rev-vdW-DF2 gives SnTi2CGe2 (P3m1) a mean atomic volume of 19 Å³ per atom. optB86b-vdW gives ordered In0.125Al0.875 (P4/mmm) a mean atomic volume of 18 Å³ per atom. LDA gives SnSi2 (I-4m2) (ε_biax = +0.8% in the (110) plane) a mean atomic volume of 24 Å³ per atom. In experiments on unstrained ThSi (Pnma), the volume is 24.08 Å³/atom (diffraction). PET-OMat-S (machine-learned potential) predicts that ThSi (P6_3/mmc) (under uniaxial strain of -3% in the [0001] direction) has a mean atomic volume of 33 Å³ per atom. In experiments on VPt3 (Pm-3m), the volume is 14.59 Å³/atom (diffraction). PET-OMat-S (machine-learned potential) predicts that L12 VPt3 has a mean atomic volume of 15 Å³ per atom. PET-OMat-S (machine-learned potential) predicts that HfVN2 (Imm2) has a mean atomic volume of 10 Å³ per atom. PET-OMat-S (machine-learned potential) gives Mg14CuMnO16 (P4/mmm) a mean atomic volume of 10 Å³ per atom. MACE-MPA-0 (machine-learned potential) gives ordered Ba0.5Sr0.5TiO3 (Fm-3m) (ε_biax = -1.2% in the (001) plane) a mean atomic volume of 13 Å³ per atom. When unstrained ZrO2 (P21/c) is measured, the volume is 11.88 Å³/atom (diffraction). SevenNet-l3i5 (machine-learned potential) gives m-ZrO2 (ε_biax = +1.5% in the (001) plane) a mean atomic volume of 12 Å³ per atom. PBEsol gives InAl2As3 (P3m1) a mean atomic volume of 25 Å³ per atom. As measured, GdAlO3 (Pnma) has a volume of 10.38 Å³/atom (295 K, diffraction). PBE gives GdAlO3 (R-3c) a mean atomic volume of 11 Å³ per atom. Experimentally, unstrained BiOCl (P4/nmm) has a volume of 18.52 Å³/atom (diffraction). PBE+D3(BJ) gives tetragonal BiOCl (under uniaxial strain of +3% in the [110] direction) a mean atomic volume of 19 Å³ per atom. PBE gives ordered Sc0.25In0.25Al0.5N (Ama2) a mean atomic volume of 13 Å³ per atom. Measurements on Ti4FeS8 (C2/m) find a volume of 17.82 Å³/atom (diffraction). r2SCAN gives Ti4FeS8 (C2/m) a mean atomic volume of 17 Å³ per atom. optB88-vdW gives TaPtSe2Te2 (P2/m) a mean atomic volume of 27 Å³ per atom. LDA predicts that CuAu-ordered InGaSb2 (P-4m2) (+1% biaxial strain in the (001) plane) has a mean atomic volume of 31 Å³ per atom. PBE predicts that cubic perovskite CsCdF3 (Pm-3m) has a mean atomic volume of 19 Å³ per atom. PW91 predicts that MgSiN2 (P-6m2) has a mean atomic volume of 14 Å³ per atom. In the lab, MoMnO4 (C2/m) shows a volume of 14.23 Å³/atom (diffraction). PET-OMat-S (machine-learned potential) gives MoMnO4 (Cmmm) a mean atomic volume of 11 Å³ per atom. PBE predicts that ordered CdS0.75Se0.25 (R3m) (ε_biax = +2% in the (0001) plane) has a mean atomic volume of 28 Å³ per atom. PBE gives LuN2 (Fm-3m) a mean atomic volume of 13 Å³ per atom. PBEsol predicts that SnMgGe2N4 (Cm) (ε_biax = -2.4% in the (001) plane) has a mean atomic volume of 13 Å³ per atom. PBE+U predicts that Ca2NiO3F (P4/nmm) has a mean atomic volume of 12 Å³ per atom. PBEsol predicts that In2O (Pn-3m) has a mean atomic volume of 21 Å³ per atom. PBEsol predicts that Ta6Mo (C2/m) has a mean atomic volume of 17 Å³ per atom. PBE gives ordered Cd0.5Zn0.5S (F-43m) a mean atomic volume of 23 Å³ per atom. When SiSe2 (Ibam) is measured, the volume is 28.28 Å³/atom (diffraction). r2SCAN gives SiSe2 (P6_222) a mean atomic volume of 32 Å³ per atom. SevenNet-l3i5 (machine-learned potential) gives Sr2PtTeO6 (I4/m) (-0.75% biaxial strain in the (100) plane) a mean atomic volume of 14 Å³ per atom. MACE-MPA-0 (machine-learned potential) gives TaMoIr2 (P4/mmm) a mean atomic volume of 15 Å³ per atom. Measurements on LiZn (Fd-3m) find a volume of 15.14 Å³/atom (diffraction). PET-OMAD-S (machine-learned potential) gives NaTl-type LiZn (Fd-3m) a mean atomic volume of 14 Å³ per atom. PET-OMat-S (machine-learned potential) predicts that InGaAsSb (Pmm2) has a mean atomic volume of 30 Å³ per atom. PBE gives LaYAl2O6 (R32) a mean atomic volume of 11 Å³ per atom.